DFT results

We ran WC on tetragonal ordered Ba₀.₂₅Sr₀.₇₅S (space group P4/mmm, no. 123) (remark: doubtful: it includes the strain energy of another functional's geometry) and found that its E_form is -2.3 eV per atom. We ran MS-PBEl on cubic Ca₂AgSi (space group Fm3̄m, no. 225) and found that its E_form is -0.3 eV per atom. When Cu2HgPbS4 (space group I-42m) (at 2 GPa) is calculated with r2SCAN, the volume strain εV is -2.825 %. We ran PET-OMAD-S (machine-learned potential) on ScRhCu4 (space group F-43m) and found that its aggregate compressional wave velocity VP is 5.196 km s⁻¹, its transverse elastic wave velocity in the polycrystal is 2.588 km s⁻¹ and its Debye temperature derived from elastic moduli is 368.5 K. We ran r2SCAN on SrLaAuSTe2 (space group Cmcm) (-0.8% biaxial strain in the (001) plane) and found that its longest Au–neighbour distance in the first coordination sphere is 2.763 angstrom and its εzz (z normal to the (001) plane) is 0.519 %. We ran LDA on InAlP2 (space group R3m) (remark: without LO-TO splitting) and found that its top zone-centre optical mode is 447 1/cm. We ran HSE06+D3(BJ) on 1T-vanadium diselenide (+3% shear strain between [1-100] and [11-20]) (remark: doubtful: the cells may be in different spin or electronic states, so their differences needn't come from the stated change) and found that its density of states within about 0.2 eV of the Fermi energy is 0.169 states/eV per atom, its spin polarization near EF is 39.49 %, its largest local magnetic moment (spin contribution) is 1.433 μ_B, its ΔE vs. the undeformed cell is -29.55 meV atom⁻¹ and its shearing stress (τ) is -1.804 GPa. We ran HSE06 on trigonal ditantalum silicide (space group P3̄m1, no. 164) (-2% biaxial strain in the (10-10) plane) and found that its V/N is 17 A^3/atom. When trigonal Sr₂SH₂ (space group P3̄m1, no. 164) is calculated with HSE06, the V/N is 21 A^3/atom. When tetragonal CaRh₂Zn₂B (space group P4/mmm, no. 123) is calculated with HISS, the lowest zone-centre optic mode frequency (negative when imaginary) is 118.8 1/cm. We ran LDA on triclinic ZnGa₂Se₂Te₂ (space group P1, no. 1) and found that its E_form is -0.5 eV per atom. We ran r²SCAN+SOC on triclinic Mg₂SiGeP₃Bi (space group P1, no. 1) and found that its directionally averaged hole effective mass (harmonic mean) is 0.284 mₑ and its E_mix (ref. Mg₂Si₂P₃Bi and Mg₂Ge₂P₃Bi, both C2) is -0.991 meV atom⁻¹. We ran MACE-MPA-0 (machine-learned potential) on L21 TiFe₂Sn (+5.4% shear strain between [001] and [110]) and found that its lowest zone-centre optic mode frequency (negative when imaginary) is 216.0 1/cm. When triclinic HgGa₂SeTe₃ (space group P1, no. 1) is calculated with optPBE-vdW, the V/N is 32 A^3/atom. When tetragonal Ta₃Ga₂ (space group P4/mbm, no. 127) is calculated with PBEsol, the calculated energy gap is 0.0 eV. We ran r2SCAN on Hf3TiO8 (space group C2/m) (-1.6% biaxial strain in the (001) plane) and found that its lowest zone-centre optic mode frequency (negative when imaginary) is 75.02 1/cm, its mean high-frequency relative permittivity is 4.941 and its static refractive index n(0) averaged over directions is 2.223. When orthorhombic CaTiN₂ (space group Pmmn, no. 59) is calculated with PBEsol, the unit-cell edge length a is 3.584 angstrom, the unit-cell parameter b is 3.904 angstrom, the c is 7.483 angstrom, the density is 3.678 g/cm^3 and the mean NN distance is 2.006 angstrom. In experiments on it, a = 3.613, b = 3.937, c = 7.542 Å (293 K, diffraction, on the paper's own axes). We ran PBEsol on Ba3SrCa4Sn4 (space group Pm) and found that its isotropic shear modulus μ (Hill approximation) is 19.15 GPa, its E_Hill is 47.50 GPa, its highest Gamma-point phonon wavenumber of the calculated cell is 175.4 1/cm, its E_mix (ref. BaCaSn and SrCaSn, both Pnma) is 2.189 meV atom⁻¹, its ν (Hill average) is 0.240 and its aggregate compressional wave velocity VP is 3.579 km s⁻¹. We ran HSE06 on Na2SrPbCl6 (space group R3) (+1.12% shear strain between [11-20] and [1-100]) and found that its calculated Eg^dir is 5.378 eV. We ran HSE06 on hexagonal Ti₂CoS₃ (space group P6₃22, no. 182) (remark: not the ground state) and found that its calculated energy gap is 0.0 eV. When orthorhombic SrAlGaS₄ (space group I222, no. 23) is calculated with HSE06, the mean nearest-neighbour (NN) distance of gallium for a coordination number of 4 is 2.286 angstrom. We ran r2SCAN on rhombohedral CuSnAsTe (space group R3m, no. 160) and found that its density of states within about 0.2 eV of the Fermi energy is 0.190 states/eV per atom and its average Fermi velocity is 4.350 10⁵ m/s. We ran PBEsol on tetragonal HfLiNi (space group I4mm, no. 107) (remark: without LO-TO splitting) and found that its top zone-centre optical mode is 514 1/cm. When trigonal Hf₄TiS₆Se₄ (space group P3m1, no. 156) (+1% uniaxial strain along [1-100]) is calculated with r²SCAN+D3(BJ), the lowest zone-centre optic mode frequency (negative when imaginary) is 12.82 1/cm.